- ZrSiS (#129): revPBE+D3 cell parameter a 3.496 Å, unit-cell parameter c 7.977 Å [measured: a = 3.544, c = 8.055 Å (tetragonal layered, powder XRD)]
- SrTa2O6 (Pnma), on the r2SCAN structure: DD-r2SCANH with spin-orbit coupling calculated direct band gap 5.70 eV [measured: band gap 4.4 eV (orthorhombic)]
- V5Ge3 (#140): r2SCAN-L volume per atom 13.7 Å³/atom [measured: V5Ge3 (P63/mcm): volume 14.23 Å³/atom (diffraction)]
- CdCl2-type NiCl2: revPBE (remark: it relaxed far from the starting structure) net magnetization 0.67 μB/atom
- α-MnS (Fm-3m): revTPSS local spin moment on Mn 4.14 Bohr magnetons [measured: ordered moment 5 μB (α, for Mn, low temperature, neutron diffraction)]
- K2CaC2O6 (#166): r2SCAN0 calculated direct band gap 7.44 eV
- SnGa4S7 (#7): r2SCAN+D4 volume per atom 23.0 Å³/atom [measured: volume 22.91 Å³/atom (293 K, diffraction)]
- B2 AlCo: HSE06+D3 volume per atom 11.2 Å³/atom
- NiMn (#123): revTPSS volume per atom 11.2 Å³/atom [measured: volume 11.89 Å³/atom (diffraction)]
- Rh2FeSn (I4/mmm): B3LYP ΔE_f -0.49 eV per atom
- Fe2B2O5 (#2): B3LYP calculated electronic band gap 3.59 eV [measured: band gap 3.6 eV (absorption edge from diffuse reflectance)]
- tetragonal BiOBr, after r2SCAN+rVV10 structural relaxation: G₀W₀@HSE06 calculated direct band gap 4.14 eV [measured: smallest direct gap 3.0 eV (293 K, optical absorption)]
- hexagonal Ni2P: r2SCAN-L net magnetization 0.00 μB/atom
- monoclinic CuO (C2/c): r2SCAN+rVV10 volume per atom 10.7 Å³/atom [measured: volume 9.85 Å³/atom (diffraction)]
- CdYCsSe3 (#63): vdW-DF2 ΔE_f -1.42 eV per atom
- TmNi2B2C (I4/mmm): BLYP volume per atom 11.1 Å³/atom